Simulation summary

We ran r²SCAN-L on AlIn2NiIr2Ti3(010) (Amm2) (19.0 Å slab) and found that its calculated E_gap is 0.00 eV.
When the (110) surface of AuCu (Pm-3m) (6.5 Å film) is calculated with LDA (remark: doubtful: it includes the strain energy of another functional's geometry), the surface formation energy is 1.45 J/m².
We ran LDA on Sb4O5Cl2 (P21/c) and found that its calculated largest eigenvalue gap in the neighborhood of the Fermi level is 2.559 eV and its calculated energy of the lowest unoccupied state relative to the highest occupied state is 2.559 eV. Experimentally, it has a band gap of 3.36 eV (monoclinic, powder, UV-vis diffuse reflectance).
When Co4Ag4CuRu3 (Cm) is calculated with r²SCAN, the average distance from Cu to its 11 nearest neighbors is 2.692 Å and the average distance from Ru to its 11 nearest neighbors is 2.723 Å.
We ran r²SCAN on Ru_Co in CoIrV (P63/mmc) (1/12 substitution) and found that its DOS within ~0.4 eV of EF is 0.710 states/eV per atom.
We ran r²SCAN+SOC on Zn substituting for Pd (site 3 of 4) in Pd20Te7 (R-3) (1 in 20) and found that its DOS within ~0.4 eV of EF is 0.421 states/eV per atom.
When V2NiS4(001) (C2/m) (5.2 Å slab) is calculated with HSEsol (remark: doubtful: it includes the strain energy of another functional's geometry), the surface formation energy is 1.67 J/m².
We ran r²SCAN on a neutral Ir vacancy (site 2 of 2) in BaIr (P63/mmc) (32-atom cell) and found that its DOS within ~0.4 eV of EF is 1.102 states/eV per atom.
We ran r²SCAN on Sn_Sb (site 2 of 3) in Pd3YBa2Sb4 (C222) (1/12 substitution) and found that its substitutional energy is 0.17 eV.
We ran PBEsol+D3(BJ) on Al11MgN8As4 (Cm) (two dopants in close proximity) and found that its DOS within ~0.4 eV of EF is 0.100 states/eV per atom.
We ran PBEsol on Ga2CdGeO6(001) (C2/c) (10.5 Å slab) and found that its ionization potential is 7.05 eV.
When CdCaCu4Si2Te8 (Amm2) is calculated with r²SCAN, the directionally averaged hole effective mass (harmonic mean) is 0.250 mₑ and the enthalpy of mixing ΔH_mix from the I-42m end members Cu2CaSiTe4 and Cu2CdSiTe4 is 9.136 meV atom⁻¹.
When AuK4Br2Cl (P2/m) is calculated with r²SCAN, the modulus of rigidity (Hill average) is 8.37 GPa, the VRH Young's modulus is 21.37 GPa, the ν (Hill average) is 0.276, the polycrystalline longitudinal sound velocity is 2.889 km/s, the transverse wave speed cT in a polycrystalline solid is 1.607 km/s and the Debye temperature from elastic constants is 162.7 K.
We ran LDA on the (110) surface of Zr3FeCu (C2/m) (9.1 Å film) (remark: doubtful: it includes the strain energy of another functional's geometry) and found that its surface formation energy is 2.15 J/m².
We ran PBEsol on InAuZr(11-20) (P63/mmc) (4.8 Å slab) and found that its work function Φ is 4.37 eV.
When Sc2GeBr2 (C2/m) is calculated with rev-vdW-DF2, the volume per atom is 24.4 Å³ per atom.
We ran LDA on Pb substituting for Sb in SnSbAs2 (R3m) (1 in 7) and found that its DOS within ~0.4 eV of EF is 0.404 states/eV per atom.
When Mo3Ta2S5Se5 (Cm) is calculated with r²SCAN+D3(BJ), the DOS within ~0.4 eV of EF is 0.366 states/eV per atom.
When ZnCd2MgTe3S (Cm) is calculated with r²SCAN, the volume per atom is 30.3 Å³ per atom.
When Zn2PtCa(11-20) (R3m) (6.5 Å slab) is calculated with r²SCAN, the average nearest-neighbor distance is 2.611 Å, the slab thickness d between the centres of the outermost atoms is 4.777 Å and the shortest interatomic distance is 2.511 Å.
We ran r²SCAN on Nb substituting for Ta in LiBa3Ta2O9 (P-3m1) (1 in 6) and found that its lattice parameter along the a axis is 5.809 Å, its unit cell dimension c is 7.195 Å, its average of the 6 shortest interatomic distances from the doping site is 2.010 Å and its relative change in mean atomic volume is 0.054 %.
When a 2D sheet of Ga2InTe2Se (Cm) (1 layer thick) is calculated with optB88-vdW (remark: doubtful: it includes the strain energy of another functional's geometry), the formation energy per atom is -0.32 eV/atom.
We ran HSE06 on a (100)-oriented slab of GaPd2Mn (~8 Å slab cut parallel to the {110} planes of the tetragonal parent structure) and found that its maximum spin magnetic moment on a single atom is 4.593 Bohr magnetons.
We ran HSE06 on Sn_Sb in ordered InP0.75Sb0.25 (P1) (1/4 substitution) (remark: doubtful) and found that its total magnetization of the cell is 0.000 Bohr magnetons and its maximum spin magnetic moment on a single atom is 0.000 Bohr magnetons.